Computed values

rVV10 predicts that tungsten ditelluride (Pnma, orthorhombic) has a formation energy of -0.01 eV/atom. Measurements on WTe2 (Pmn21) find a formation enthalpy of -38 kJ/mol, or -0.131 eV/atom (single crystal, 298.15 K, fluorine combustion calorimetry). SevenNet-l3i5+D3(BJ) (machine-learned potential) gives Al5As4GaSb2 (P2, monoclinic) a formation energy of -0.28 eV/atom. hybrid DFT (HSE06) gives YPdAu4 (R3m) a formation energy of -0.59 eV/atom. hybrid DFT (HSE06) gives iridium monosilicide (P21/c, monoclinic) (remark: doubtful: it includes the strain energy of another functional's geometry) a formation energy of -0.82 eV/atom. Experimentally, IrSi (Pnma) has a formation enthalpy of -128.8 kJ/mol (powder, high-temperature direct synthesis calorimetry). SG4 gives Pb2SnSSe2 (P-3m1) (remark: doubtful: it includes the strain energy of another functional's geometry) a formation energy of -0.48 eV/atom. DFT (PBEsol) predicts that AlOTi3 (Cmcm, orthorhombic) has a formation energy of -1.34 eV/atom. DFT (r2SCAN) gives Mo3Co5 (Cmmm) a formation energy of 0.23 eV/atom. AM05 predicts that O6Sc3V (R-3, rhombohedral) (remark: doubtful: it includes the strain energy of another functional's geometry) has a formation energy of -3.27 eV/atom. hybrid DFT (HSE06) predicts that Ca2Pd9Sb4 (P-3m1, trigonal) has a formation energy of -0.74 eV/atom. hybrid DFT (HSE06) gives HgZn2S3 (P21) a formation energy of -0.71 eV/atom. AM05 gives F3In2 (C2/m, monoclinic) a formation energy of -2.04 eV/atom. MS-PBEl predicts that CdNa2O4Ti (I-4, tetragonal) (remark: doubtful: it includes the strain energy of another functional's geometry) has a formation energy of -2.04 eV/atom. DFT (PBEsol) gives Cs2NaTiCl6 (Fm-3m) a formation energy of -1.92 eV/atom. PET-MAD-S 1.6+D3(BJ) (machine-learned potential) gives ordered Al0.5In0.25Ga0.25Se0.5S0.5 (Cm, monoclinic) a formation energy of -0.78 eV/atom. DFT (PBEsol) gives CoGe4Ir3Ti4 (Pm, monoclinic) a formation energy of -0.74 eV/atom. DFT (PBEsol) gives Ag4RuY5 (P4/mmm, tetragonal) a formation energy of -0.34 eV/atom. WC predicts that KFeS3 (R-3m) (remark: doubtful: it includes the strain energy of another functional's geometry) has a formation energy of -0.59 eV/atom. DFT (r2SCAN) predicts that BaSr2CaO4 (P4/mmm) has a formation energy of -2.92 eV/atom. rMS-RPBEl gives Ag2Au3 (I4/mmm, tetragonal) (remark: doubtful: it includes the strain energy of another functional's geometry) a formation energy of -0.05 eV/atom. DFT (r2SCAN) predicts that CoFeHf8Zn2 (I4/mmm, tetragonal) has a formation energy of -0.17 eV/atom. hybrid DFT (HSE06) predicts that BaCuSn (C2/m, monoclinic) (remark: doubtful: it includes the strain energy of another functional's geometry) has a formation energy of -0.45 eV/atom. PBEsol+D3(BJ) predicts that As2Ba3S8 (P-3m1, trigonal) has a formation energy of -1.33 eV/atom. vdW-DF-cx gives a freestanding sheet of diindium pentatelluride(II) (layer number N = 1) (remark: doubtful: it includes the strain energy of another functional's geometry) a formation energy of -0.06 eV/atom. DFT (PBEsol) predicts that NbO10V3 (P1, triclinic) (remark: doubtful: it relaxed to a cell whose proportions differ from the given one's by over 8%) has a formation energy of -2.41 eV/atom.